DFT results

HSE06 predicts that Ag2Se in C2/m has a theoretical minimum direct band gap of 2.32 eV, a ρ of 5.86 g/cm³ and an energy above the lowest-energy combination of other phases of 6 meV per atom. In experiments on Ag2Se (P212121), the band gap is 0.15 eV. In experiments on Ag2Se (α, orthorhombic, P212121), the density is 8.24 g/cm³ (X-ray). r2SCAN predicts that a LiSbN2(0001) slab in R-3m has a specific surface energy of 0.88 J m⁻². PBEsol predicts that a Cr2GeC(10-10) slab in P63/mmc (NM calculation) has a vacuum work function of 4.38 eV. r²SCAN+rVV10 predicts that Cu6AsP2 in P-3m1 has an average volume per atom of 13.8 Å³/atom. diffusion Monte Carlo on cohesion (with LDA's fixed nodes, against r²SCAN+rVV10) predicts that MgSb2Te4 in P-3m1 has a DMC correction to the cohesive energy of -0.18 eV per atom. r²SCAN0 predicts that Li2MgCl4 in Imma has an average volume per atom of 19.9 Å³/atom. r²SCAN+rVV10 predicts that Ga2SiTe5 in P42/m has a ρ of 5.25 g/cm³, an energy above the lowest-energy combination of other phases of 24 meV per atom and an atomisation energy per atom of 3.17 eV per atom. r²SCAN+U predicts that Ni2HfO4 in P1 has an average volume per atom of 10.8 Å³/atom. r2SCAN gives HfCuO3 in P21 a ρ of 8.26 g/cm³, an energy above the lowest-energy combination of other phases of 115 meV per atom and an atomisation energy per atom of 6.23 eV per atom. HSE06 gives K8Sr2W4ReO20(AsO4) in P1 (no spin) a formation enthalpy of -2.20 eV per atom. r2SCAN gives Zn2VHf in R3m a ρ of 9.58 g/cm³, an energy above the lowest-energy combination of other phases of -3 meV per atom, an atomisation energy per atom of 3.71 eV per atom and a total DOS at the Fermi energy of 0.42 per eV per atom. r2SCAN gives MoMg3N4 in P63mc an average volume per atom of 12.8 Å³/atom. r2SCAN predicts that an AlMnRu2(331) slab in Fm-3m has a vacuum work function of 4.47 eV. r2SCAN gives Rh2Cu3CaGe2O12 in Pn-3 a total magnetic moment per atom of 0.05 Bohr magnetons per atom. HSE06 predicts that MoWBeN4 in R3m has a theoretical VBM–CBM gap of 0.71 eV. r2SCAN predicts that Ta2MgN4 in Cc has a formation enthalpy of -1.27 eV per atom.